First-principles data

When zircon-type lanthanum(III) phosphate is calculated with DFT-PBEsol, the bulk modulus is 124 GPa. In experiments on LaPO4 (monazite, P21/c), the bulk modulus is 99 GPa. When zirconium monosulfide (ZrS) (P4/nmm) is calculated with CHGNet 0.3.0 (machine-learned potential), the bulk modulus is 61 GPa. When rhombohedral tetraaluminium tricarbide is calculated with DFT-PBEsol, the bulk modulus is 165 GPa. Measurements on it find a bulk modulus of 233 GPa. We ran DFT-PBEsol on Ge1 Mg4 Pb1 (P4/mmm) and found that its bulk modulus is 46 GPa. We ran DFT-r2SCAN on AuPd2In (P-3m1) and found that its bulk modulus is 127 GPa. When La1 S2 Y1 (P4/mmm) is calculated with DFT-PBEsol, the bulk modulus is 95 GPa. We ran DFT-PBEsol on caesium iodide (CsI) (Fm-3m) and found that its bulk modulus is 10 GPa. When CsI (CsCl structure, Pm-3m) is measured, the bulk modulus is 12.9 GPa (298 K, from single-crystal elastic constants). We ran DFT-PBEsol on AlB2-type yttrium diboride and found that its bulk modulus is 173 GPa. We ran DFT-PBEsol on Hf1 N4 Nb1 Zr2 (I-4m2) and found that its bulk modulus is 288 GPa. When half-Heusler TaCoSn (F-43m) is calculated with DFT-PBEsol, the bulk modulus is 182 GPa. We ran DFT-PBEsol on ZrTiN2 (P4/mmm) and found that its bulk modulus is 277 GPa. When Au1 In1 Pd1 Sb1 (P3m1) is calculated with DFT-PBEsol, the bulk modulus is 108 GPa. We ran DFT-PBEsol on TaW2Mo (Pmmm) and found that its bulk modulus is 286 GPa. We ran DFT-PBEsol on zincite (zinc monoxide) (+0.75% uniaxial strain along [0001]) and found that its bulk modulus is 145 GPa. Measurements on unstrained ZnO (wurtzite, P63mc) find a bulk modulus of 139 GPa. When CsCl-type PdBe is calculated with DFT-PBEsol, the bulk modulus is 192 GPa. When MoGeSi (I4mm) is calculated with PET-OMAD-S (machine-learned potential), the bulk modulus is 186 GPa. We ran DFT-PBEsol on antifluorite disodium selenide (+3% biaxial strain in the (001) plane) and found that its bulk modulus is 21 GPa. When C4 Hf2 Nb1 Ta1 (P4/mmm) is calculated with DFT-r2SCAN, the bulk modulus is 285 GPa. When galena (lead sulphide) is calculated with DFT-PBEsol, the bulk modulus is 60 GPa. Experimentally, it has a bulk modulus of 52 GPa. We ran DFT-PBEsol on Al1 P1 Se4 (I-4) and found that its bulk modulus is 21 GPa. We ran DFT-PBEsol on C1 Si7 (P-4m2) and found that its bulk modulus is 108 GPa. We ran PET-OMAD-S (machine-learned potential) on elpasolite Cs2NaScF6 (Fm-3m) and found that its bulk modulus is 38 GPa. We ran DFT-PBEsol on CuAu-I GaAlAs2 and found that its bulk modulus is 71 GPa. When calcite-type scandium orthoborate is calculated with PET-OMAD-S (machine-learned potential), the bulk modulus is 167 GPa. When it is measured, the bulk modulus is 166 GPa (synchrotron powder XRD in a diamond anvil cell at room temperature). When AuCuIn2 (P-3m1) is calculated with DFT-PBEsol, the bulk modulus is 88 GPa. We ran DFT-PBEsol on Al1 H1 O2 (Pmn21) (-1.5% biaxial strain in the (001) plane) and found that its bulk modulus is 200 GPa. Experiment gives unstrained Al1 H1 O2 (Pmn21) a bulk modulus of 152 GPa (powder, static compression). We ran DFT-PBEsol on rock-salt barium monosulfide (+0.75% biaxial strain in the (111) plane) and found that its bulk modulus is 45 GPa. When unstrained BaS (Fm-3m) is measured, the bulk modulus is 39.42 GPa (powder). When S1 Te2 Zn3 (I-4m2) is calculated with PET-OMAD-S (machine-learned potential), the bulk modulus is 55 GPa. When w-boron nitride (P63mc) is calculated with GFN1-xTB (tight binding), the bulk modulus is 388 GPa. When it is measured, the bulk modulus is 400 GPa (wurtzite, 300 K). When zinc-blende gallium monophosphide (F-43m) (at 8 GPa) is calculated with DFT-PBEsol, the bulk modulus is 119 GPa. In the lab, GaP (zincblende, F-43m) at ambient pressure shows a bulk modulus of 88.2 GPa (ultrasonic). When TaW2 (I4/mmm) is calculated with DFT-PBEsol, the bulk modulus is 285 GPa. When PtCu3 (Pm-3m) is calculated with DFT-PBEsol, the bulk modulus is 197 GPa.